Calculated properties

rhombohedral AuGaS2 (R-3m), (11-20) surface plane, 7.2 Å film / optB86b-vdW (remark: doubtful: it includes the strain energy of another functional's geometry) / γ_surf: 0.40 J/m^2
cubic dipotassium hexafluoronickelate (K2NiF6) (Fm-3m) / DFT-LDA (remark: doubtful: it includes the strain energy of another functional's geometry) / E_form: -2.38 eV/atom; vs measured: formation enthalpy = -1963 kJ/mol (at 298 K, by solution calorimetry)
orthorhombic HfTi2N4 (Cmcm) / r2SCAN meta-GGA / lattice parameter along the a axis: 2.963 Å / b: 9.746 Å / lattice parameter c: 9.970 Å
fct CoPt, Sn-for-Pt substitution, 1 in 16 / DFT (PBEsol) / density of electronic states g(E) within roughly 0.4 eV on either side of the Fermi level: 1.185 states/eV per atom / spin polarization near E_F: -56.54 % / net spin magnetic moment per cell: 33.76 μB / largest atomic spin magnetic moment: 1.847 μB
tetragonal hafnium dioxide / HSE06 hybrid DFT / lattice parameter along the a axis: 3.576 Å / lattice parameter c: 5.185 Å
ScSbSe2Te, neutral Te antisite on the Sb site (site 3 of 3) in a sheet, 30-atom cell, from the pure elements / MACE-MPA-0 (machine-learned potential) / defect formation energy: 0.77 eV
rhombohedral Ca4N2ClI (R-3m), C-for-N substitution, 1 in 8 / r2SCAN meta-GGA (remark: doubtful) / calculated largest energy gap near the Fermi level: 1.583 eV / calculated electronic gap between occupied and empty levels: 0.000 eV
cubic CsVCl6 (F-43m), (110) surface plane, 17.7 Å film / HISS (remark: doubtful: it includes the strain energy of another functional's geometry) / γ_surf: 0.04 J/m^2